First-principles data

KLaZrTiO6 (P2/m) by DFT (PBE) -> lowest zone-centre optic mode frequency (negative when imaginary) -263.9 1/cm
H4NF-I, +6.75% shear deformation between [1-100] and [0001] by DFT (PBE) -> static relative permittivity 4.0
NbSe2, free-standing 2D crystal by GFN1-xTB (tight binding) -> lowest zone-centre optic mode frequency (negative when imaginary) 112.5 1/cm
Si3Ge3N8 (Pm) by PBEsol+D3(BJ) -> computed energy band gap 3.10 eV
Lu2Pb2O7 (C2/m) by r2SCAN+rVV10 (remark: without LO-TO splitting) -> ω_max(Γ) 813 1/cm
RbLuAsI (R3m) by SCAN -> electron effective mass m* 0.78 m_0
CaCuOTe (Cmcm) by MACE-MPA-0 (machine-learned potential) (remark: without LO-TO splitting) -> ω_max(Γ) 464 1/cm
Mo3S4Se2, sheet by DFT (PBE) (remark: doubtful) -> valence band maximum below the vacuum level 5.46 eV
La2RuInO6 (Fm-3m) by SevenNet-l3i5 (machine-learned potential) (remark: without LO-TO splitting) -> ω_max(Γ) 793 1/cm
Ga2NP (P-6m2) by rev-vdW-DF2 (remark: doubtful) -> density of states within about 0.2 eV of the Fermi energy 0.065 states/eV per atom
AuCuIn (F-43m), at the lattice parameters of AuAgIn by DFT (PBE) -> computed energy band gap 0.00 eV
B2NSb (Amm2) by r2SCAN+rVV10 (remark: doubtful) -> density of states within about 0.4 eV of the Fermi energy 0.264 states/eV per atom
L12 PdCu3 (Pm-3m) by DFT (r2SCAN) -> atomic volume 12.4 Å³ per atom [experiment: volume 12.56 Å³/atom (diffraction)]
YInGa2O6 (P-3m1), ε_biax = -3% in the (0001) plane by DFT (PBEsol) -> electron effective mass m* 0.29 m_0
TiSiO4 (Cmmm) by DFT (PBE) -> harmonic mean of the directional hole effective masses 1.781 m_0
Ba2Si3Ge (Imm2), uniaxially strained by -1.5% along [010] by PET-OMat-S (machine-learned potential) -> energy difference ΔE with respect to the unstrained lattice 1.082 meV per atom, uniaxial normal stress (compression negative) -0.920 GPa
SnSi2Ge3 (Cm) by DFT (r2SCAN) -> ΔEf 0.06 eV/atom
Sr2MnSbO6 (I4/mmm) by DFT (r2SCAN) -> largest local spin magnetic moment μ_spin 3.700 Bohr magnetons
Pb7S2Se5 (Immm) by PET-MAD-S 1.6 (machine-learned potential) (remark: without LO-TO splitting) -> ω_max(Γ) 207 1/cm
SiGe5N8 (Pm), +2.25% shear deformation between [010] and [001] by DFT (PBE) (remark: doubtful) -> harmonic mean of the directional hole effective masses 8.757 m_0
NbMoN2 (Imm2) by DFT (r2SCAN) -> unit-cell edge length a 2.915 Å, lattice parameter b 11.41 Å, lattice parameter c 5.035 Å, density 8.599 g cm⁻³, mean nearest-neighbour (NN) spacing 2.200 Å, shortest Mo nearest-neighbour distance 2.201 Å
Li2ZrWO6 (R3) by PET-MAD-S 1.6 (machine-learned potential) -> polycrystalline shear modulus in the Voigt-Reuss-Hill approximation 77.23 GPa, Young's modulus E in the Hill approximation 190.2 GPa, elastic constant C11 209.3 GPa, elastic constant C12 53.02 GPa, elastic constant C13 76.07 GPa, elastic constant C33 238.0 GPa
Ni3Ag3Sn2 (Pmm2) by DFT (PBE) -> ΔEf 0.05 eV/atom
zinc-blende CdS (F-43m) by PET-MAD-S 1.6 (machine-learned potential) -> energy difference ΔE with respect to the wurtzite phase 5.41 meV per atom
Al5PAs4 (Cm), at the lattice parameters of Ga5PAs4 by DFT (r2SCAN) -> mean nearest-neighbour (NN) spacing 2.419 Å, average distance from the Al site to its 4 nearest neighbors 2.435 Å
SnGe (Imm2), ε_biax = -1% in the (010) plane by DFT-LDA (remark: doubtful) -> density of states within about 0.2 eV of the Fermi energy 0.117 states/eV per atom
In3PSb2 (Cmcm) by DFT (PBE) (remark: doubtful: the cells may differ in a second way, such as a distortion that only some of them made, so their differences needn't come from the stated change) -> ΔEf 0.04 eV/atom
CdZn3S3Se (R3m), uniaxially strained by -1.5% along [0001] by DFT (PBEsol) -> energy difference ΔE with respect to the unstrained lattice 1.569 meV per atom, uniaxial normal stress (compression negative) -1.439 GPa
MgGeO2 (P4mm), at 1.5 gigapascals by rev-vdW-DF2 -> atomic volume 14.4 Å³ per atom
SbScAl2O6 (R3) by SevenNet-0 (machine-learned potential) -> elastic constant C44 68.81 GPa, polycrystalline Poisson's ratio ν (Hill average) 0.273, longitudinal wave speed cL in a polycrystal 6.979 km/s, transverse elastic wave velocity in the polycrystal 3.903 km/s, Debye temperature ΘD from the average sound velocity 589.2 K
Ru2GeO (P-6m2) by MACE-MPA-0 (machine-learned potential) -> atomic volume 12.8 Å³ per atom
SiGe (Cm), at 1 gigapascals by PBEsol0 -> computed energy band gap 1.60 eV [experiment: Si0.5Ge0.5 (alloy, amorphous): optical gap 1.45 eV (film, hydrogenated a-Si,Ge:H, about 50 at.% Ge, glow discharge, Tauc plot)]